Formula  Space group  Case  Functional  Result  expt.
ThCr2Si2-type BaCo2As2  I4/mmm, No. 139  -  DFT (r2SCAN)  formation enthalpy -0.64 eV atom⁻¹  -
ThPd3  Pm-3m  temperature: 300  DFT (r2SCAN)  r2SCAN BTE 4ph share of heat-carrying phonon scattering at room temperature 13.6 %; cutoff MFP giving half of the total lattice thermal conductivity at room temperature by the BTE with the r2SCAN meta-GGA 12.0 nm  -
Ag3F8  P21/c  -  DFT (r2SCAN)  formation enthalpy -1.24 eV atom⁻¹  -
LiPtZn3  Cmcm  (151) surface  DFT (r2SCAN)  surface energy σ 1.08 J m⁻²  -
Rb2SnCl6 (rubidium hexachlorostannate(IV))  Fm-3m, No. 225  -  r2SCAN+rVV10  net spin moment 0.00 μB per atom  -
Ca2NBr (calcium nitride bromide)  R-3m, No. 166  -  r2SCAN+rVV10  calculated E_gap 2.74 eV  -
CoTi4S8  C2/m, No. 12  -  r2SCAN, quasi-harmonic to first order  α_V/3 at room temperature (r2SCAN) 15.7 10⁻⁶/K; linear thermal expansivity α averaged from 300 K to 1000 K using the r2SCAN meta-GGA 16.9 10⁻⁶/K; thermodynamic Gruneisen parameter γ_th at room temperature from the r2SCAN meta-GGA 1.33; (∂P/∂T)_V at room temperature (r2SCAN) 2.78 MPa/K  -
zinc-blende FeN  F-43m  -  DFT (PBEsol)  formation enthalpy -0.28 eV atom⁻¹  -
Ti5TaN6  C2/m, No. 12  -  r2SCAN+DMFT at 600 K, paramagnetic  m*/m_band (DMFT) 1.18; γ_DMFT per f.u. 14.2 mJ/(mol K²); DMFT instantaneous local magnetic moment 1.432 μ_B; long-time local moment from DMFT 0.11 μ_B; calculated paramagnetic-phase band gap from dynamical mean-field theory 0.0 eV  -
WC-type tantalum mononitride  -  -  PBEsol+DMFT at 600 K, paramagnetic  DMFT instantaneous local magnetic moment 1.535 μ_B; long-time local moment from DMFT 0.04 μ_B; calculated paramagnetic-phase band gap from dynamical mean-field theory 0.0 eV  TaN (ε, hexagonal, P-62m): band gap 0 eV (a metal, no gap)
phenacite-type germanium(IV) nitride  -  -  hybrid DFT (HSE06)  calculated E_gap 3.70 eV  -
ordered Zr0.25Ti0.75N  Cmmm, No. 65  -  DFT (r2SCAN)  formation enthalpy -1.89 eV atom⁻¹  -
(51-2)-oriented AgMgGaSe3 surface  Cm, No. 8  -  r2SCAN+rVV10  surface energy σ 0.52 J m⁻²  -
ScSe5  P-1, No. 2  -  DFT (r2SCAN)  calculated E_gap 1.08 eV  -
CuNbO3  C2/m, No. 12  -  hybrid DFT (HSE06)  calculated E_gap 2.21 eV  band gap 2.0 eV
Sr(OH)2 (strontium dihydroxide)  Pnma, No. 62  -  r2SCAN+rVV10  D_calc 3.55 g cm⁻³; decomposition energy (negative if stable) -55 meV/atom; cohesive energy of the solid 4.48 eV atom⁻¹  -